crystal	symmetry	case	theory	remark	result	observed
monoclinic C1 Ge3 Si3 Sn1 (010) surface	Cm, no. 8	11.4 Å thick film	BLYP	doubtful: it includes the strain energy of another functional's geometry	γ$_{surf}$ 0.81 J m-2	-
orthorhombic Ge2 Ni1 Ti1 (100) surface	Pmn2$_1$, no. 31	7.7 Å thick film	r2SCAN	-	DOS within ~0.2 eV of E$_F$ 0.589 states/eV per atom	-
α-cristobalite-like CO2	P41212	(100) surface, 10.2 Å film	r2SCAN	-	VBM depth below vacuum 9.74 eV	-
rhombohedral Al1 Ga1 In2 O6	R3, no. 146	neutral missing Ga atom ($\mathrm{v_{Ga}}$), 40-atom simulation cell	PBEsol	-	average nearest-neighbor outward relaxation at the defect site 0.208 angstrom; largest atomic shift in the host crystal 0.315 angstrom	-
hexagonal In2 Pt3 (0001) surface	P6$_3$/mmc, no. 194	6.9 Å thick film	PBEsol	-	theoretical band gap 0.00 eV	bulk In2 Pt3 (P63/mmc): band gap = 0 eV (a metal, no gap)
monoclinic In4 S1 Se3	Cm, no. 8	atomically thin sheet, 2 ML	PBE+D3(BJ)	doubtful	VBM depth below vacuum 5.66 eV	-
tetragonal B1 O1 W4 (100) surface	I$\bar{4}$m2, no. 119	6.5 Å thick film	LDA	-	DOS within ~0.2 eV of E$_F$ 0.464 states/eV per atom	-
monoclinic Mg3 O5 Zn2	C2/m, no. 12	-	MACE-MPA-0 (machine-learned potential)	-	atomic volume 9.8 Å³/atom	-